Computed values

formula, space group, system, functional, remark, result, expt.
NiAuSb₂, P-3m1, -, DFT (PBE), -, computed bandgap energy 0.00 eV, -
MoTaN₂, Pmm2, "neutral Ta-on-Mo antisite defect, 32-atom cell, from the pure elements", revTPSS, doubtful: it includes the strain energy of another functional's geometry, formation enthalpy -1.68 eV, -
ScBiSb2Se6, -, "Mn substituting for Sc in a sheet, 1 in 4", HSE06 hybrid DFT, -, computed max. energy gap near EF 0.818 eV; net spin magnetization integrated over the cell 4 μ_B; largest single-site spin moment (m_max) 4.185 μ_B, -
low-temperature covellite (copper monosulfide), -, -, DFT (PBE), -, V/N 17.1 Å³ per atom, "volume 16.71 Å³/atom (8 K, diffraction)"
ZnTe, F-43m, -, MACE-MPA-0 (machine-learned potential), -, max. Γ phonon freq. (computed cell) 166.0 cm^-1, -
zinc-blende mercury telluride, -, "(110)-oriented surface, 11.6 Å film", DFT (PBEsol), -, mean nearest-neighbour distance 2.775 Å; z_max − z_min of the slab's atomic positions 9.612 Å; shortest interatomic distance 2.753 Å, -
CoNi3Si4, R3, "Ge substituting for Si (next to 1 Co, 6 Ni and 6 Si), 1 in 16", DFT (PBE), -, density of electronic states g(E) within roughly 0.4 eV on either side of the Fermi level 0.362 states/eV per atom, -
Pt₄YLaSi₄, Cmmm, "neutral Si-on-Pt antisite defect (site 1 of 2), 30-atom cell", DFT (PBE), -, density of electronic states g(E) within roughly 0.4 eV on either side of the Fermi level 0.367 states/eV per atom, -
AlGaIn₄As₂P₄, Cm, -, DFT (PBEsol), doubtful: it includes the strain energy of another functional's geometry, ΔE_mix vs. Cm In₄GaAlAs₆ and Cm In₄GaAlP₆ 5.959 meV/atom, -
L12 Cu3Au, Pm-3m, "(111) surface, 8.6 Å film", optB86b-vdW, doubtful: it includes the strain energy of another functional's geometry, specific surface energy 1.41 J/m2, -
AlZr₂AsTe₂, P-4m2, "substitutional Ga impurity at the Al site, 1 in 4", DFT (PBE), -, density of electronic states g(E) within roughly 0.4 eV on either side of the Fermi level 0.218 states/eV per atom, -
PtPd, I41/amd, "(110) surface, 8.4 Å film", EAM (force field), -, specific surface energy 2.20 J/m2, -
GaInS₃, R32, "(10-10)-oriented surface, 5.5 Å film", HSE06@PBE, -, computed minimum direct band gap 3.025 eV, bulk GaInS3 (P61): band gap 2.73 eV (imaging spectroscopic ellipsometry)
rutile tin dioxide, P4₂/mnm, "(110)-oriented surface, 13.5 Å film", SCAN, -, electron affinity 6.71 eV, SnO2 (P42/mnm): electron affinity 4.8 eV
Cu2FeGeS4, Fmm2, "In substituting for Fe, 1 in 4", rSCAN, "doubtful: the moment doesn't fit the electron count, so bands are partly filled on this k-mesh", net spin magnetization integrated over the cell 3.742 μ_B; largest single-site spin moment (m_max) 3.300 μ_B, -
ordered In₀.₅Ga₀.₅P₀.₅Sb₀.₅, R3m, "(11-20)-oriented surface, 6.4 Å film", r2SCAN+SOC, -, ionization energy 5.06 eV, -
corundum-type vanadium(III) oxide, R-3c, "neutral O vacancy defect, 40-atom cell", r2SCAN meta-GGA, -, density of electronic states g(E) within roughly 0.4 eV on either side of the Fermi level 0.583 states/eV per atom; net spin magnetization integrated over the cell 0.002 μ_B; largest single-site spin moment (m_max) 1.360 μ_B, -
InAl3N4, P3m1, "(11-20) surface, 6.4 Å film", DFT (PBE), -, electron affinity 3.93 eV, -
AgCu, P3m1, -, EAM (force field), -, "stiffness matrix element C44 35.78 GPa; Poisson's ratio (Hill) 0.351; vL (polycrystal) 4.533 km/s; speed of sound (shear waves, polycrystal) 2.174 km/s; elastic-constant Debye temperature TD 298.0 K", -
ordered InSe₀.₅S₀.₅, R3m, "free-standing 2D crystal, 4 layers", HSE06@PBE, doubtful, ionization energy 6.31 eV, -
Ti4VN5, Immm, "(001) surface, 7.4 Å film", r2SCAN meta-GGA, -, workfunction 2.96 eV, -
rutile magnesium fluoride, P4₂/mnm, "(110)-oriented surface, 13.1 Å film", DFT (PBE), -, computed minimum direct band gap 6.090 eV, bulk MgF2 (P42/mnm): band gap 12.4 eV (reflectance)
cesium triiodide, Pnma, "(001)-oriented surface, 5.0 Å film", DFT (PBEsol), -, ionization energy 6.05 eV, -
L10 NiZn, P4/mmm, -, vdW-DF2, -, density of electronic states g(E) within roughly 0.2 eV on either side of the Fermi level 0.300 states/eV per atom; average vF 7.551 10⁵ m/s, -
Ga₂In₃AlSe₆, -, free-standing 2D crystal, PBE+D3, doubtful: it includes the strain energy of another functional's geometry, formation energy -0.53 eV per atom, -
alpha-aluminum oxide, R-3c, "(0001)-oriented surface, 4.4 Å film", PW91, -, computed bandgap energy 3.36 eV, "bulk Al2O3 (sapphire, R-3c): band gap 9.0 eV"
Pb2AlTaO6, P4/mmm, "Ru substituting for Ta, 1 in 4", DFT (PBE), -, cell length a 3.963 Å; c 7.925 Å; average distance from the impurity site to the 6 nearest atoms 1.965 Å; change in cell volume per atom -0.930 %, -
InSc₂YN₄, I4/mmm, -, HSE06 hybrid DFT, -, computed bandgap energy 1.61 eV, -
NbSeBr, F-43m, "(001) surface, 10.3 Å film", LAK, -, computed minimum direct band gap 0.609 eV, -
tungsten, -, -, rSCAN, -, density of electronic states g(E) within roughly 0.4 eV on either side of the Fermi level 0.415 states/eV per atom, -
Pb2SSe, P4/nmm, "(100) surface, 8.6 Å film", DFT-LDA, doubtful: it includes the strain energy of another functional's geometry, specific surface energy 0.42 J/m2, -
SnLi₂Pb, Fm-3m, "(110)-oriented surface, 9.9 Å film", r2SCAN+D3(BJ), -, workfunction 3.48 eV, -